DFT results

| Crystal | Space group | System | Method | Remark | Result | measured |
|---|---|---|---|---|---|---|
| Al$_2$PAs | R3m | - | PET-OMat-S (machine-learned potential) | without LO-TO splitting | highest Γ-point phonon frequency 408 cm⁻¹ | - |
| rock-salt rubidium chloride | Fm$\bar{3}$m | - | PBEsol | - | static relative permittivity 5 | static permittivity 5.1 |
| Ba2CrReO6 | Fm-3m | - | PBE | doubtful | formation energy -2.2 eV atom⁻¹ | - |
| rock-salt calcium sulfide | - | at 2 GPa | r2SCAN | - | volume 23 Å^3/atom | CaS (Fm-3m) at ambient pressure: volume 23.03 Å³/atom (diffraction) |
| SiO2 | P6222 | -0.5% uniaxial strain along [0001] | vdW-DF2 | - | volume 14 Å^3/atom | unstrained SiO2 (P6222): volume 13.23 Å³/atom (diffraction) |
| ReVTe$_4$ | P$\bar{6}$m2 | at 3 GPa | rVV10 | - | calculated energy gap 0.0 eV | - |
| AlIn$_2$As$_3$ | P3m1 | - | PBE | doubtful | elastic tensor component C$_{44}$ 25.01 GPa; ν$_{VRH}$ 0.271; estimated Vickers hardness (empirical correlation) 4.110 GPa; v$_L$ (polycrystal) 4.225 km s⁻¹; polycrystalline transverse sound velocity 2.370 km s⁻¹; θ$_D$ from elastic constants 260.2 K | - |
| Ga$_8$CuY$_2$ | P4/mmm | -0.5% uniaxial strain along [100] | r2SCAN | - | DOS within ~0.4 eV of E$_F$ 0.350 states/eV per atom; ΔE vs. the undeformed cell 0.136 meV atom⁻¹; σ$_{uniaxial}$ (tensile > 0) -0.553 GPa | - |
| cubic perovskite MoBaO$_3$ | Pm$\bar{3}$m | - | r2SCAN | - | volume 13 Å^3/atom | - |
| Sn$_4$S$_5$Se$_3$ | Cm | -2.4% biaxial strain in the (001) plane | PBEsol | - | volume 23 Å^3/atom | - |
| Mg4PbP2Sb2 | P4/mmm | on the lattice of Mg4PbP2As2 | r2SCAN | - | average nearest-neighbor distance ⟨d$_{NN}$⟩ 2.607 Å; mean radius of the first coordination shell around the antimony site 2.943 Å | - |
| Mn$_2$LiNaO$_4$ | P2 | -2% uniaxial strain along [001] | PBEsol | - | m$_h$* (harmonic average over directions) 0.918 m_0; max. atomic spin moment m$_s$ 2.983 Bohr magnetons; ΔE vs. the undeformed cell 2.355 meV atom⁻¹; σ$_{uniaxial}$ (tensile > 0) -3.822 GPa | - |
| TiAl3-type Pd$_3$Ta | - | - | revTPSS | - | DOS within ~0.2 eV of E$_F$ 0.368 states/eV per atom; average v$_F$ 5.208 10⁵ m/s | - |
| HgMgSe$_2$ | R3m | - | MACE-MPA-0 (machine-learned potential) | - | lowest optical-branch frequency at the BZ center (negative for an imaginary mode) 36.79 cm⁻¹ | - |
| Cu$_2$Ni$_2$Mn | I4/mmm | - | PBE | - | DOS within ~0.2 eV of E$_F$ 1.152 states/eV per atom; degree of spin polarisation around E$_F$ -49.14 %; max. atomic spin moment m$_s$ 2.820 Bohr magnetons | - |
| Al$_2$Ga$_4$InYN$_8$ | Pm | -2.4% uniaxial strain along [100] | PET-MAD-S 1.6 (machine-learned potential) | - | ΔE vs. the undeformed cell 5.216 meV atom⁻¹; σ$_{uniaxial}$ (tensile > 0) -5.530 GPa | - |
| RbInTe2 | I4/mcm | - | PBEsol | - | m$_h$* (harmonic average over directions) 0.720 m_0 | - |
| Sb2AlAs3 | P3m1 | - | PBEsol | - | average nearest-neighbor distance ⟨d$_{NN}$⟩ 2.576 Å; cell length a 3.949 Å | - |
| FeLiF$_4$ | I4$_1$/amd | at 7.5 GPa | PBEsol | not the ground state | max. atomic spin moment m$_s$ 4.136 Bohr magnetons | - |
| Si3GeN4SeO | P1 | +1.5% biaxial strain in the (100) plane, other dimensions held | revTPSS | - | m$_e$* 0.41 m_0 | - |
| SnInCuO$_4$ | Pmc2$_1$ | at 5 GPa | r2SCAN | - | cell length a 3.165 Å; unit-cell parameter b 9.554 Å; unit-cell parameter c 5.361 Å; density ρ 7.397 g/cc; average nearest-neighbor distance ⟨d$_{NN}$⟩ 2.093 Å; shortest Cu–X distance (X in the first shell) 2.148 Å | - |
| B$_5$AlSb$_6$ | P3m1 | - | PBEsol | - | density ρ 5.802 g/cc; average nearest-neighbor distance ⟨d$_{NN}$⟩ 2.291 Å; cell length a 3.759 Å; unit-cell parameter c 18.98 Å; average distance from the B site to its 4 nearest neighbors 2.285 Å | - |
| Ga$_3$InO$_6$ | R3 | - | PBEsol | - | cell length a 5.136 Å; unit-cell parameter c 13.70 Å; density ρ 6.686 g/cc; average nearest-neighbor distance ⟨d$_{NN}$⟩ 1.956 Å; shortest Ga–X distance (X in the first shell) 1.929 Å; first-shell Ga bond distance (max.) 2.106 Å | - |
| Zr$_2$PbCaO$_6$ | P4/mmm | - | PBE | doubtful | m$_h$* (harmonic average over directions) 1.832 m_0 | - |